Simulation summary

| Formula | Space group | Case | observed | Method | Remark | Result |
|---|---|---|---|---|---|---|
| Au<sub>3</sub>CuIn | #14 | - | - | DFT (PBEsol) | - | compression modulus 135 GPa |
| GeSi5 | P21/m | (010) surface, 5.8 Å film, hydrogen-capped | - | HSE06 hybrid DFT | - | nucleus-to-nucleus film thickness excluding hydrogen atoms 3.885 angstrom; d<sub>min</sub> (non-H atoms only) 2.340 angstrom |
| Ti<sub>3</sub>Ni<sub>5</sub> | #123 | - | - | SevenNet-l3i5 (machine-learned potential) | - | formation energy per atom -0.5 eV per atom |
| Ti<sub>2</sub>RuAu | #123 | - | - | PET-OMat-S (machine-learned potential) | - | second-order elastic constant C<sub>44</sub> 59.79 GPa; ν<sub>H</sub> 0.355; polycrystalline longitudinal elastic wave velocity v<sub>l</sub> 4.799 km/s; aggregate shear-wave velocity V<sub>S</sub> 2.273 km/s; elastic Debye temperature θ<sub>D</sub> 302.1 K |
| Pt<sub>7</sub>Ni<sub>2</sub> | #162 | - | - | DFT (PBEsol) | - | mean density of states in a window of roughly ±0.4 eV centred on E<sub>F</sub> 1.455 states/eV per atom; degree of spin polarisation around E<sub>F</sub> -27.86 %; highest spin moment of any atom 0.849 μ_B |
| TaNi<sub>3</sub> | #223 | Ti-for-Ta substitution (Ti<sub>Ta</sub>), 1 of 8 replaced | - | r2SCAN+SOC | doubtful: it includes the strain energy of another functional's geometry | substitution energy E<sub>sub</sub> -0.1 eV |
| BaOsBiO<sub>6</sub> | #149 | neutral H interstitial (H<sub>i</sub>), 27-atom supercell | - | r2SCAN meta-GGA | - | maximum host-atom displacement Δr<sub>max</sub> 0.688 angstrom |
| Zr<sub>2</sub>CuAs<sub>4</sub> | #115 | Sn-for-As substitution (Sn<sub>As</sub>) (site 1 of 3), 1 of 16 replaced | - | AM05 | - | mean density of states in a window of roughly ±0.4 eV centred on E<sub>F</sub> 0.270 states/eV per atom |
| BaCrO<sub>4</sub>(110) | #141 | t<sub>film</sub> = 8.3 Å | - | r2SCAN meta-GGA | - | CBM depth below vacuum 4.5 eV |
| Sc<sub>2</sub>ZrGa<sub>2</sub> | - | (101)-oriented film, roughly 12 angstroms thick, using the ordered phase's crystallographic axes, outermost gallium atoms replaced by indium | - | HSE06 hybrid DFT | - | theoretical band gap E<sub>g</sub> 0.0 eV |
| FeNi<sub>6</sub> | #139 | Li-for-Ni substitution (Li<sub>Ni</sub>) (site 3 of 3), doped with 8.33% lithium | - | r2SCAN meta-GGA | - | mean density of states in a window of roughly ±0.4 eV centred on E<sub>F</sub> 0.901 states/eV per atom; degree of spin polarisation around E<sub>F</sub> -67.50 %; M<sub>tot</sub> per cell 12.66 μ_B; highest spin moment of any atom 2.877 μ_B |
| Mg<sub>2</sub>Au<sub>3</sub>Ag<sub>4</sub>(001) | #12 | t<sub>film</sub> = 8.1 Å | - | r2SCAN+SOC | - | mean density of states in a window of roughly ±0.2 eV centred on E<sub>F</sub> 0.322 states/eV per atom |
| Ca<sub>2</sub>PtNi<sub>3</sub> | #166 | - | - | r2SCAN meta-GGA | - | unit-cell parameter a 5.074 angstrom; unit cell dimension c 12.85 angstrom |
| SrLa2 | P-3m1 | (10-11) surface, 9.3 Å film | - | r2SCAN meta-GGA | - | mean density of states in a window of roughly ±0.2 eV centred on E<sub>F</sub> 1.647 states/eV per atom |
| ScHfIrRh | #216 | neutral missing Rh atom (v<sub>Rh</sub>), 32-atom cell, chemical potentials of the pure elements | - | r2SCAN+SOC | doubtful: it includes the strain energy of another functional's geometry | formation energy 1.4 eV |
| alpha-SnS | - | - | band gap 1.16 eV (orthorhombic (GeS-type, Pnma), single crystal, 20 K, x-polarised optical absorption) | r2SCAN+rVV10 | - | theoretical band gap E<sub>g</sub> 1.0 eV |